When HfZrVSe6 (R3) is calculated with rVV10, the density of states within about 0.2 eV of the Fermi energy is 0.560 states/eV per atom, the spin polarization near the Fermi level is 79.19 % and the largest local spin magnetic moment μ_spin is 1.319 Bohr magnetons.
When NbNi7 (Fm-3m) is calculated with PBEsol (remark: doubtful), the density of states within about 0.2 eV of the Fermi energy is 1.170 states/eV per atom, the spin polarization near the Fermi level is -38.30 % and the largest local spin magnetic moment μ_spin is 0.626 Bohr magnetons.
When full-Heusler MnCo2Al (+1.5% biaxial strain parallel to (001)) is calculated with TASK, the density of states within about 0.2 eV of the Fermi energy is 0.692 states/eV per atom, the Fermi velocity averaged over the Fermi surface is 3.208 10⁵ m/s, the spin polarization near the Fermi level is -39.10 % and the largest local spin magnetic moment μ_spin is 3.338 Bohr magnetons.
When 2H-tantalum disulfide (P63/mmc) is calculated with HSE06+D3(BJ), the density of states within about 0.2 eV of the Fermi energy is 0.611 states/eV per atom.
When HfAlGe (Cmcm) (-1.5% biaxial strain in the (001) plane) is calculated with vdW-DF-C09, the density of states within about 0.2 eV of the Fermi energy is 0.433 states/eV per atom.
When TaMoCo (I4mm) is calculated with r2SCAN, the density of states within about 0.2 eV of the Fermi energy is 0.682 states/eV per atom, the Fermi velocity averaged over the Fermi surface is 3.547 10⁵ m/s, the spin polarization near the Fermi level is 28.96 % and the largest local spin magnetic moment μ_spin is 1.813 Bohr magnetons.
When NiFe (Pm-3m) is calculated with r²SCAN+SOC, the density of states within about 0.2 eV of the Fermi energy is 1.287 states/eV per atom, the largest local spin magnetic moment μ_spin is 3.112 Bohr magnetons and the maximum absolute m_orb over all atomic sites is 0.053 Bohr magnetons. Experimentally, NiFe (alloy, Fm-3m) has an ordered moment of 2.6 μB (for Fe, neutron diffuse scattering).
We ran r2SCAN on Zr7Mo (P4/mmm) and found that its density of states within about 0.2 eV of the Fermi energy is 1.480 states/eV per atom.
We ran LAK on TiRu5Al4 (P4/mmm) and found that its density of states within about 0.2 eV of the Fermi energy is 0.678 states/eV per atom.
We ran PBEsol on VRh2Ga (I4/mmm) and found that its density of states within about 0.2 eV of the Fermi energy is 0.832 states/eV per atom, its Fermi velocity averaged over the Fermi surface is 2.443 10⁵ m/s, its spin polarization near the Fermi level is 33.61 % and its largest local spin magnetic moment μ_spin is 0.218 Bohr magnetons.
When tin telluride (SnTe) (P63/mmc) is calculated with PBEsol, the density of states within about 0.2 eV of the Fermi energy is 0.199 states/eV per atom, the Fermi velocity averaged over the Fermi surface is 6.677 10⁵ m/s, the G_VRH is 20.21 GPa, the polycrystalline Young's modulus (Hill) is 52.59 GPa, the stiffness matrix element C11 is 54.08 GPa and the stiffness matrix element C12 is 29.48 GPa. In the lab, SnTe (Fm-3m) shows a shear modulus of 20.8 GPa (isotropic average of measured elastic constants) and a Young's modulus of 51.2 GPa (ultrasonic pulse echo).
We ran r2SCAN on Ba2Ni2Al (Immm) (in the unit cell of Ca2Ni2Al) and found that its density of states within about 0.2 eV of the Fermi energy is 0.650 states/eV per atom.
We ran SCAN+rVV10 on Ru4Cu (Immm) and found that its density of states within about 0.2 eV of the Fermi energy is 0.981 states/eV per atom.
When La3Al4Ge2 (C2/m) is calculated with PBEsol, the density of states within about 0.2 eV of the Fermi energy is 0.375 states/eV per atom, the G_VRH is 55.53 GPa, the polycrystalline Young's modulus (Hill) is 133.2 GPa, the VRH Poisson's ratio is 0.200, the polycrystalline P-wave velocity is 5.293 km s⁻¹ and the transverse acoustic velocity v_T in polycrystalline form is 3.243 km s⁻¹.
We ran BEEF-vdW on La2Ni4InSi3 (P-4m2) (uniaxially strained by -4.5% along [100]) and found that its density of states within about 0.2 eV of the Fermi energy is 0.724 states/eV per atom, its elastic strain energy is 12.10 meV per atom and its axial stress under uniaxial loading (tensile positive) is -4.948 GPa.
We ran PBEsol on Fe5BiSe4 (Immm) (remark: not the ground state; doubtful: it relaxed to a cell whose proportions differ from the given one's by over 8%) and found that its density of states within about 0.2 eV of the Fermi energy is 1.454 states/eV per atom, its spin polarization near the Fermi level is -68.81 % and its largest local spin magnetic moment μ_spin is 2.832 Bohr magnetons.
When sodium titanium disulfide (NaTiS2) (P-3m1) is calculated with PBEsol, the density of states within about 0.2 eV of the Fermi energy is 0.568 states/eV per atom and the Fermi velocity averaged over the Fermi surface is 3.329 10⁵ m/s.
When PtOF3 (C2/m) (in the unit cell of NiOF3) is calculated with r²SCAN+rVV10, the density of states within about 0.2 eV of the Fermi energy is 1.165 states/eV per atom.
We ran HSE06 on tetragonal SrCuO2 (uniaxially strained by -0.75% along [001]) and found that its density of states within about 0.2 eV of the Fermi energy is 0.140 states/eV per atom, its elastic strain energy is 0.382 meV per atom and its axial stress under uniaxial loading (tensile positive) is -1.283 GPa.
We ran PBEsol on Nb2AlC (P63/mmc) (in the unit cell of Zr2AlC) and found that its density of states within about 0.2 eV of the Fermi energy is 0.479 states/eV per atom, its G_VRH is 76.98 GPa, its polycrystalline Young's modulus (Hill) is 169.5 GPa, its stiffness matrix element C11 is 181.1 GPa, its stiffness matrix element C12 is 12.17 GPa and its stiffness matrix element C13 is 28.00 GPa. In experiments on unstrained Nb2AlC (P63/mmc), the shear modulus is 117 GPa (polycrystal, ultrasonic speeds of sound) and the Young's modulus is 294 GPa (polycrystal).
We ran MS-PBEl on Zr2SnS4Te2 (Cm) and found that its density of states within about 0.2 eV of the Fermi energy is 0.199 states/eV per atom.
We ran AM05 on Y4SnSbS2 (P2/m) (-2.4% biaxial strain parallel to (010)) and found that its density of states within about 0.2 eV of the Fermi energy is 0.322 states/eV per atom.
When CaFeNiSi2 (I-4m2) (-3% biaxial strain in the (001) plane) is calculated with r2SCAN, the density of states within about 0.2 eV of the Fermi energy is 0.382 states/eV per atom, the elastic strain energy is 23.65 meV per atom and the average in-plane normal stress (+ tensile, − compressive) is -8.536 GPa.
We ran OFR2 on Ru2IrCo3Ni2 (Pmmm) and found that its density of states within about 0.2 eV of the Fermi energy is 1.080 states/eV per atom, its spin polarization near the Fermi level is -7.56 % and its largest local spin magnetic moment μ_spin is 1.692 Bohr magnetons.
When TiHfTaSe6 (P3m1) is calculated with BEEF-vdW, the density of states within about 0.2 eV of the Fermi energy is 0.384 states/eV per atom.
We ran HSE06 on USn2 (Cmmm) and found that its density of states within about 0.2 eV of the Fermi energy is 0.425 states/eV per atom, its spin polarization near the Fermi level is 2.40 % and its largest local spin magnetic moment μ_spin is 2.563 Bohr magnetons. Measurements on USn2 (Cmmm) find an ordered moment of 1.56 μB (for U, 1.5 K, neutron powder diffraction).
When SrAg3Al2 (P6/mmm) is calculated with HSE06, the density of states within about 0.2 eV of the Fermi energy is 0.357 states/eV per atom.
We ran OFR2 on OsRhPtNi (Pmmm) (in the unit cell of FeRhPtNi) and found that its density of states within about 0.2 eV of the Fermi energy is 1.406 states/eV per atom, its Fermi velocity averaged over the Fermi surface is 3.137 10⁵ m/s and its largest local spin magnetic moment μ_spin is 0.001 Bohr magnetons.
We ran r²SCAN+D3(BJ) on NbPt2S4Te2 (C2/m) and found that its density of states within about 0.2 eV of the Fermi energy is 0.537 states/eV per atom.
When Mg2NiAl (P63/mmc) (uniaxially strained by +0.75% along [1-100]) is calculated with AM05, the density of states within about 0.2 eV of the Fermi energy is 0.348 states/eV per atom.
We ran GAM on CaMnAs2 (I4/mmm) (P = 1.5 GPa) and found that its density of states within about 0.2 eV of the Fermi energy is 0.188 states/eV per atom and its largest local spin magnetic moment μ_spin is 3.491 Bohr magnetons.
We ran PBEsol on FeAu (P4/mmm) and found that its density of states within about 0.2 eV of the Fermi energy is 0.936 states/eV per atom, its Fermi velocity averaged over the Fermi surface is 3.304 10⁵ m/s, its spin polarization near the Fermi level is -72.10 %, its G_VRH is 54.89 GPa, its polycrystalline Young's modulus (Hill) is 149.1 GPa and its stiffness matrix element C11 is 241.0 GPa.